{"compound": "Pb₄STe₃", "space_group": "Pm3̄m, No. 221", "method": "DFT (PBEsol)", "V/N [Å³ per atom]": 31.8}
{"compound": "AgAl₃", "space_group": "P6̄m2, No. 187", "method": "EAM (force field)", "V/N [Å³ per atom]": 16.8}
{"compound": "CCr₂O", "space_group": "P6̄m2, No. 187", "method": "PET-MAD-S 1.6 (machine-learned potential)", "V/N [Å³ per atom]": 8.4}
{"compound": "GeN₈Si₅", "space_group": "I4̄, No. 82", "method": "DFT (PBE)", "V/N [Å³ per atom]": 10.0}
{"compound": "AlAs₂GaIn₄P₄", "space_group": "Cm, No. 8", "method": "DFT (PBE)", "V/N [Å³ per atom]": 25.4}
{"compound": "GaInP₂", "space_group": "P3m1, No. 156", "method": "DFT (PBE)", "V/N [Å³ per atom]": 23.6}
{"compound": "C₂N₂Nb₃Ta₅", "space_group": "Pm, No. 6", "method": "DFT (PBEsol)", "V/N [Å³ per atom]": 13.5}
{"compound": "Pd₃Zn", "space_group": "P6₃/mmc, No. 194", "method": "PET-OMAD-S (machine-learned potential)", "V/N [Å³ per atom]": 14.2}
{"compound": "zinc-blende GeC", "space_group": "F-43m", "method": "r2SCAN meta-GGA", "V/N [Å³ per atom]": 12.1}
{"compound": "BaO₆SrTi₂", "space_group": "Cm, No. 8", "method": "MACE-MPA-0 (machine-learned potential)", "V/N [Å³ per atom]": 12.9}
{"compound": "As₂Se₃", "space_group": "P2₁/c, No. 14", "method": "PBE+D3(BJ)", "V/N [Å³ per atom]": 23.9, "expt.": "volume = 25.62 Å³/atom (diffraction)"}
{"compound": "ScAlIn2O6", "space_group": "R3", "method": "MACE-MPA-0+D3(BJ) (machine-learned potential)", "V/N [Å³ per atom]": 11.4}
{"compound": "CoCu₃", "space_group": "Pmmm, No. 47", "method": "PET-OMat-S (machine-learned potential)", "V/N [Å³ per atom]": 11.6}
{"compound": "beta-Co", "method": "DFT (PBEsol)", "V/N [Å³ per atom]": 10.4, "expt.": "volume = 11.17 Å³/atom (diffraction)"}
{"compound": "Bi₄S₃Se₃", "space_group": "C2/m, No. 12", "method": "PBE+D3(BJ)", "V/N [Å³ per atom]": 26.9}
{"compound": "Ni", "space_group": "Fm3̄m, No. 225", "method": "r2SCAN meta-GGA", "V/N [Å³ per atom]": 10.5, "expt.": "volume = 10.94 Å³/atom (293 K, diffraction)"}